Lu5 Pb3 in P6_3/mcm
functional: r2SCAN
enthalpy of formation: -0.58 eV per atom

La1 S1 Se1 in C2/m
functional: r2SCAN
cell volume per atom: 28.1 Å^3/atom

B4 Dy1 Ni4 in R-3m
functional: PBE
enthalpy of formation: -0.46 eV per atom

Li2PdO2 in Immm
functional: r2SCAN+rVV10
cell volume per atom: 10.2 Å^3/atom
experimental value: volume 10.41 Å³/atom (diffraction)

SrAl2O4 in I-4
functional: r2SCAN
cell volume per atom: 14.6 Å^3/atom
experimental value: SrAl2O4 (P21): volume 13.71 Å³/atom (diffraction)

Ca4 Fe2 Hg3 O10 in R-3m
functional: r2SCAN+U
total magnetic moment per atom: 0.00 μB per atom

manganese(II,III) oxide (Mn3O4) in I4_1/amd
functional: r2SCAN+U+rVV10
density: 4.85 g/cc
E_hull (compound itself excluded from the hull): -55 meV atom⁻¹
experimental value: density 4.7 g/cm³ (hausmannite)

CmPtAl in Pnma
functional: r2SCAN
cell volume per atom: 20.3 Å^3/atom

R-manganese dioxide
functional: r2SCAN+U
shear modulus μ: 84.2 GPa
modulus of elasticity: 212 GPa

Bi1 Br1 Mn1 S2 in C2/m
functional: r2SCAN+rVV10
theoretical band gap: 1.75 eV

beta-ZnP2 in P21/c
functional: r2SCAN
cell volume per atom: 19.6 Å^3/atom
experimental value: ZnP2 (P41212): volume 19.99 Å³/atom (diffraction)

Ba3 O6 Tm2 in R-3c
functional: the Hubbard-I limit (on PBEsol, with multiplets scaled to measurement)
f-ion oxidation state (Hubbard-I): 3
energy to transfer an electron from the valence band to the f shell (Hubbard-I): 5.1 eV

Cs1 La1 O6 Tc2 in Fm-3m
functional: r2SCAN+rVV10
enthalpy of formation: -2.17 eV per atom

GdSBr in P21/c
functional: r2SCAN
cell volume per atom: 26.8 Å^3/atom

SrTi2O4 in Cmcm
functional: the learned potential PET-MAD, at its own relaxed structure and not DFT's
MLIP-relaxed volume: 11.38 Å^3/atom
formation energy ΔE_f with structures relaxed and evaluated by a machine-learned interatomic potential: -3.198 eV per atom
formation energy with respect to competing phases, with relaxations and energies from the same ML interatomic potential: 93 meV atom⁻¹

F5 Li2 Mo1 N1 in P-1
functional: r2SCAN
theoretical band gap: 1.43 eV

Au1 Ba1 Se3 Sm1 in Cmcm
functional: PBE
density: 7.16 g/cc
E_hull (compound itself excluded from the hull): 4 meV atom⁻¹

BeSe in P63/mmc
functional: r2SCAN
total magnetic moment per atom: 0.00 μB per atom

cadmium metasilicate (CdSiO3) in R-3
functional: r2SCAN
total magnetic moment per atom: 0.00 μB per atom

CsBrF4 in P4/mmm
functional: HSE06
cell volume per atom: 24.9 Å^3/atom

Au1 Cl7 Er2 in C2
functional: HSE06
remark: 4f levels left out
theoretical band gap: 4.83 eV

Ba2 La2 Mn4 O11 in Cmmm
functional: r2SCAN+U
theoretical smallest direct gap: 1.24 eV

F5 N1 Re1 in P-1
functional: r2SCAN+rVV10
cell volume per atom: 13.5 Å^3/atom

O3 Sb1 Tl1 in R-3
functional: rev-vdW-DF2
total magnetic moment per atom: 0.00 μB per atom

Er1 Pt1 Si1 in P-62m
functional: PBE
enthalpy of formation: -1.11 eV per atom

La3Al in Pnma
functional: r2SCAN
total magnetic moment per atom: 0.00 μB per atom

Ba2 Bi1 Fe1 O6 in Fm-3m, transition: Néel
functional: r2SCAN+U fit to orders, Monte Carlo
Néel point from a spin-model fit to magnetic orders: 133 K

iron oxyhydroxide (FeO(OH)) in P1
functional: r2SCAN
total magnetic moment per atom: 0.00 μB per atom

Cu1 F1 S1 Sr1 in P4/nmm, gap: HSE06, wavelength: 589, thickness: 500
functional: an independent-particle absorption spectrum (r2SCAN+rVV10, shifted to HSE06's gap)
theoretical optical absorption edge minus bandgap: 0.06 eV
difference in optical absorption threshold between polarizations: 0.73 eV
α at λ = 589 nm: 0.00 per μm
maximum theoretical power conversion efficiency (PCE) of a solar absorber layer 500 nm thick: 4.2 %
refractive index at a wavelength of 589 nm: 2.31
Δn(589 nm): 0.155

Br2 Cu3 O4 Ra2 in I4/mmm
functional: r2SCAN
maximum on-site magnetic moment: 0.58 Bohr magnetons
magnetisation μ_0M: 0.04 T
absolute spin polarisation at the Fermi level: 51 %
energy of the lowest non-ferromagnetic order relative to the ferromagnetic state: -30 meV per magnetic atom

Cd3 Sm1 in Pm-3m
functional: anisotropic Eliashberg theory in r2SCAN
anisotropic Eliashberg T_c (r2SCAN): 4.0 K

barium manganese carbonate (BaMn(CO3)2) in R-3c
functional: r2SCAN
density: 4.02 g/cc
E_hull (compound itself excluded from the hull): 11 meV atom⁻¹
cohesive energy E_c: 5.84 eV per atom